At the DFT-PBEsol level, tetragonal ordered Ga0.5Al0.5As (space group P-4m2) (under +3.6% shear between [100] and [001]) shows a theoretical direct band gap of 0.902 eV. According to DFT-HSE06, tetragonal RbAgHgTe2 (space group I-4m2) has a theoretical direct band gap of 0.924 eV. According to PBE0, cubic Ag3PO4 (silver phosphate) (space group P-43n) ((001) plane strained biaxially by +2.25%) has a theoretical direct band gap of 2.588 eV and an optical transition energy (median) of 10.86 eV. At the LDA+SOC level, tetragonal TiSnS4 (space group I-4) shows a theoretical direct band gap of 1.134 eV. At the SCAN0 level, triclinic Cu2InAlS2Se2 (space group P1) shows a theoretical direct band gap of 2.655 eV. According to DFT (LDA), 2H-ScCuO2 (under +4.5% shear between [11-20] and [1-100]) has a theoretical direct band gap of 2.361 eV. In the lab, unstrained ScCuO2 (3-layer polytype, R-3m) shows an optical gap of 3.88 eV (powder, UV-vis absorption spectra). At the HSE06+D3 level, orthorhombic SeO2 (selenium dioxide) (space group Pmc21) (under 2 GPa) shows a theoretical direct band gap of 5.594 eV. At the evGW0@r2SCAN level, tetragonal CH4N2Se (space group P4/nmm) shows a theoretical direct band gap of 6.798 eV.